r2SCAN predicts that Hf₄Co₂In₃Ga₂ intermetallic (C2/m) has a V/N of 18.5 A^3/atom.
r2SCAN gives V12RhGe3 (Fm-3) a V/N of 13.3 A^3/atom.
PBEsol predicts that OsZn15Sn16Sb32 (P-4) has a V/N of 31.0 A^3/atom.
HSEsol gives the lead zirconium titanium oxide Pb₅ZrTi₄O₁₅ (Cmm2) a V/N of 12.9 A^3/atom.
r²SCAN+rVV10 predicts that the magnesium mercury vanadium sulfide Mg₄Hg₁₁VS₁₆ (Fmm2) has a V/N of 24.5 A^3/atom.
r2SCAN gives BaPt2O6 (P-31m) a V/N of 15.3 A^3/atom.
r2SCAN gives Cu₂InAlSe₃S (P1) a V/N of 22.1 A^3/atom.
r2SCAN gives the titanium molybdenum germanide Ti₂MoGe₂ (P4/mbm) a V/N of 15.6 A^3/atom.
r2SCAN predicts that the strontium magnesium silicide Sr₁₁Mg₂Si₁₀ (C2/m) has a V/N of 28.0 A^3/atom.
r2SCAN predicts that the cesium rubidium yttrium bromide Cs₂RbYBr₆ (Fm3̄m) has a V/N of 43.3 A^3/atom.
r2SCAN predicts that Cu₂BeSiTe₄ (I4̄) has a V/N of 25.1 A^3/atom.
r²SCAN+rVV10 gives the nickel vanadium oxide Ni₂V₄O₉ (P3̄c1) a V/N of 9.6 A^3/atom.
r2SCAN predicts that the actinium ruthenium oxide Ac₂RuO₆ (P2₁/c) has a V/N of 15.6 A^3/atom.
r2SCAN gives SrP2 (P21/c) a V/N of 24.4 A^3/atom.
r²SCAN+rVV10 gives Zr₃GeO (Cmcm) a V/N of 16.6 A^3/atom.
r²SCAN+rVV10 predicts that the gold gallium selenide AuGa₁₅Se₄₀ (P1) has a V/N of 25.7 A^3/atom.
In experiments on TaB2 (P6/mmm), the volume is 8.81 Å³/atom (diffraction). LDA gives hexagonal TaB₂ a V/N of 8.8 A^3/atom.
In experiments on Zr5Sn3C (P63/mcm), the volume is 19.82 Å³/atom (diffraction). r2SCAN predicts that the zirconium tin carbide Zr₅Sn₃C (P6₃/mcm) has a V/N of 20.2 A^3/atom.
r2SCAN gives MgHgZn2S4 (I-42m) a V/N of 21.8 A^3/atom.
r2SCAN predicts that the copper scandium selenide CuSc₅Se₄ (I4/m) has a V/N of 20.1 A^3/atom.
r2SCAN predicts that the praseodymium manganese germanide PrMn₂Ge₂ (I4/mmm) has a V/N of 19.2 A^3/atom.
r²SCAN+rVV10 gives the cesium palladium sulfide Cs₂PdS₈ (I4₁/acd) a V/N of 27.9 A^3/atom.
r²SCAN+rVV10 gives keithconnite (Pd₂₀Te₇) a V/N of 16.9 A^3/atom.
In experiments on DyTaO4 (P2/c), the volume is 12.36 Å³/atom (diffraction). r2SCAN predicts that M-DyTaO₄ has a V/N of 12.2 A^3/atom.